Simulation summary

Calculations on ordered Sr0.25Ca0.75 in Pm-3m with DFT (PBEsol) yield a bulk modulus of 16 GPa.

With DFT (PBEsol), we obtain for MgGeN2 in P3m1 ((0001)-plane biaxial strain: +1.5%) a bulk modulus of 125 GPa.

With PET-OMAD-S (machine-learned potential), we obtain for Sr3PbSe4 in Pm-3m a bulk modulus of 44 GPa.

Calculations on LiH in Fm-3m (at 20 GPa) with PET-OMAD-S (machine-learned potential) yield a bulk modulus of 165 GPa. Experiment gives LiH (NaCl structure, Fm-3m) at ambient pressure a bulk modulus of 35.7 GPa.

With DFT (PBE), we obtain for KH in Fm-3m a bulk modulus of 14 GPa. When KH (Fm-3m) is measured, the bulk modulus is 15.6 GPa (powder, high-pressure X-ray diffraction).

With DFT (PBEsol), we obtain for rock-salt NiH a bulk modulus of 223 GPa. Measurements on it find a bulk modulus of 191 GPa (gamma2, fcc metal lattice with octahedral H (rocksalt), powder, 300 K, x-ray diffraction equation of state).

With DFT (PBEsol), we obtain for zinc-blende AlAs in F-43m a bulk modulus of 72 GPa. When AlAs (F-43m) is measured, the bulk modulus is 78 GPa (cubic).

Calculations on MgZnO2 in P4/mmm (+2.4% biaxial strain in the (001) plane) with DFT (PBEsol) yield a bulk modulus of 152 GPa.

Calculations on Sn3SiO8 in Immm with DFT (PBEsol) yield a bulk modulus of 205 GPa.

With r2SCAN meta-GGA, we obtain for Ti2RuAl in P4/mmm a bulk modulus of 163 GPa.

Calculations on Ga2BAs2Sb in I-4m2 with DFT (PBEsol) yield a bulk modulus of 76 GPa.

Calculations on ordered Mg0.5Zn0.5Se in P3m1 with DFT (PBEsol) yield a bulk modulus of 55 GPa.

With PET-OMAD-S (machine-learned potential), we obtain for Li2AgGe in F-43m a bulk modulus of 58 GPa.

With DFT-LDA, we obtain for YCdPb in F-43m a bulk modulus of 58 GPa.

Calculations on AlCo2Ag in P4/mmm with MACE-MPA-0 (machine-learned potential) yield a bulk modulus of 136 GPa.

Calculations on ordered Si0.75Ge0.25O2 in Immm with PET-OMAD-S (machine-learned potential) yield a bulk modulus of 268 GPa.

Calculations on ordered AuAl0.75Ga1.25 in P-43m with DFT (PBEsol) yield a bulk modulus of 93 GPa.

Calculations on ordered Ga0.5Al0.5P0.5Sb0.5 in Pmm2 with TPSS yield a bulk modulus of 62 GPa.

Calculations on LaP in P63/mmc with DFT (PBEsol) yield a bulk modulus of 72 GPa. Experiment gives LaP (Fm-3m) a bulk modulus of 67 GPa.

With DFT (PBEsol), we obtain for zinc-blende HgSe (at 2 GPa) a bulk modulus of 61 GPa. Experimentally, HgSe (zincblende, F-43m) at ambient pressure has a bulk modulus of 51.7 GPa.

Calculations on TaNbSi in P3m1 with DFT (PBEsol) yield a bulk modulus of 171 GPa.

With DFT (PBEsol), we obtain for ordered ZnS0.5Te0.5 in P-4m2 ((001)-plane biaxial strain: +3%) a bulk modulus of 56 GPa.

With DFT (PBEsol), we obtain for zinc-blende CdTe in F-43m (at 1 GPa) a bulk modulus of 46 GPa. Experiment gives CdTe (F-43m) at ambient pressure a bulk modulus of 42.4 GPa.

Calculations on dhcp La with r2SCAN meta-GGA yield a bulk modulus of 23 GPa. When it is measured, the bulk modulus is 24.3 GPa (298 K, isothermal).